Within LDA, monoclinic Ge5N8Si (space group Pm, #6) (uniaxial strain ε = -1% along [010]) (remark: doubtful) is found to have a directionally averaged hole effective mass (harmonic mean) of 4.375 m_e. normal spinel Mg2SnO4 (space group Fd-3m) was studied in HSE06@PBE, where its calculated smallest direct gap equals 3.709 eV. Al7PAs6 (space group Imm2) was studied in PBE, where its directionally averaged hole effective mass (harmonic mean) equals 0.382 m_e. Within PBEsol, monoclinic CrMoN6Ti4 (space group C2/m, #12) (+3.6% strain along the [100] axis, no transverse cell relaxation) is found to have a mean NN distance of 2.091 Å, a shortest Mo–neighbor distance in the first coordination shell of 2.152 Å and a maximum distance from Mo to its first-shell neighbors of 2.222 Å. orthorhombic Bi2O5Si (space group Cmc21, #36) was studied in PBEsol (remark: doubtful: it includes the strain energy of another functional's geometry), where its formation energy per atom equals -1.88 eV atom⁻¹. Within LDA, tetragonal AgAl2Co (space group P4/mmm, #123) is found to have an average DOS within approximately ±0.2 eV of the Fermi level of 0.480 states/eV per atom, an avg. Fermi velocity vF of 4.516 10⁵ m/s, a spin polarization near the Fermi level of -2.89 % and a maximum site-projected spin moment of 0.313 μ_B. In the lab, unstrained O3SrTi (cubic perovskite, Pm-3m) shows a highest zone-centre phonon of 546.1 cm⁻¹ (single crystal, 300 K, FTIR reflectivity). tetragonal O3SrTi (space group I4/mcm, #140) ((001) in-plane biaxial strain of -2%) was studied in MACE-MPA-0+D3(BJ) (machine-learned potential) (remark: without LO-TO splitting), where its ω_max(Γ) equals 851 cm-1. GeSi3 (space group R3m) (at 4 GPa) was studied in Tersoff (force field), where its frequency of the lowest Γ-point optical mode (negative values denote imaginary frequencies) equals 143.4 cm-1. Within PBEsol, a freestanding sheet of Bi2Se3 is found to have an in-plane ⟨Y2D⟩ of 61.60 N/m. Within LDA, chalcopyrite AgAlTe2 (uniaxial strain ε = -1.5% along [100]) (remark: without LO-TO splitting) is found to have an ω_max(Γ) of 320 cm-1. Within PBE, monoclinic O4Pb3Zn (space group Cm, #8) (same cell size and shape as Sn3ZnO4) is found to have a calculated smallest direct gap of 0.943 eV. trigonal Ga4S3Se (space group P3m1, #156) ((0001) in-plane biaxial strain of +1.2%) was studied in PBE+D3(BJ), where its electron effective mass equals 0.16 m_e. Within LDA, tetragonal MoO12W3 (space group P4/mmm, #123) (uniaxial strain ε = -2% along [100]) (remark: doubtful: the gap is so narrow that the bands may be crossed or inverted) is found to have a calculated smallest direct gap of 0.136 eV. Measurements on GaAl2N3 (alloy, P63mc) find a refractive index of 2.211 (film, along c, prism coupling at 632.8 nm). GaAl2N3 (space group Immm) was studied in PBEsol, where its frequency of the lowest Γ-point optical mode (negative values denote imaginary frequencies) equals 192.0 cm-1, its ⟨ε∞⟩ equals 5.936 and its isotropically averaged refractive index n(λ → ∞) equals 2.436. rhombohedral Ag2NbO6Ta (space group R3, #146) ((11-20) in-plane biaxial strain of +1.6%) was studied in CHGNet 0.3.0 (machine-learned potential), where its average volume per atom equals 12.9 A^3/atom. MgCu5O6 (space group Cm) was studied in MACE-MPA-0 (machine-learned potential), where its bulk modulus B0 equals 126 GPa. Within MACE-MPA-0 (machine-learned potential), CuPt-type As2GaIn ((0001) in-plane biaxial strain of -1%) is found to have an average volume per atom of 26.4 A^3/atom. Mg3SnSe2Te2 (space group Pmmm) (+0.75% uniaxial strain along [001]) was studied in r2SCAN, where its average DOS within approximately ±0.2 eV of the Fermi level equals 0.044 states/eV per atom, its E(ε) − E(0) equals 0.380 meV per atom and its applied uniaxial stress (σ > 0 for tension) equals 0.646 GPa. Within LDA, Ag2PdSn (space group Pm) is found to have an average DOS within approximately ±0.2 eV of the Fermi level of 0.393 states/eV per atom. Within PBE+D3(BJ), tetragonal Bi2HgO6Ti (space group P4mm, #99) is found to have an electron effective mass of 0.62 m_e. Within PBE, rhombohedral Ga2NP (space group R3m, #160) (at 6 GPa) is found to have a unit cell dimension a of 3.492 Å, a c lattice constant of 17.41 Å, a volumetric mass density of 4.997 g/cm³, a mean NN distance of 2.058 Å, a shortest P–neighbor distance in the first coordination shell of 2.242 Å and a maximum distance from P to its first-shell neighbors of 2.327 Å. trigonal MoS3TeW (space group P3m1, #156) (+1.6% biaxial strain in (0001), no Poisson relaxation) was studied in MACE-MPA-0+D3(BJ) (machine-learned potential), where its E(ε) − E(0) equals 7.582 meV per atom and its mean biaxial stress (tension positive) equals 3.803 GPa. Within PBE, monoclinic Nb2O5 (space group P2/m, #10) (remark: doubtful: it includes the strain energy of another functional's geometry) is found to have an energy relative to the Cmmm phase of -0.61 meV per atom. When unstrained Se (P3221) is measured, the volume is 27.10 Å³/atom (diffraction). Within PBE+D3(BJ), trigonal Se (space group P3121, #152) ((0001) in-plane biaxial strain of -2%) is found to have an average volume per atom of 23.7 A^3/atom.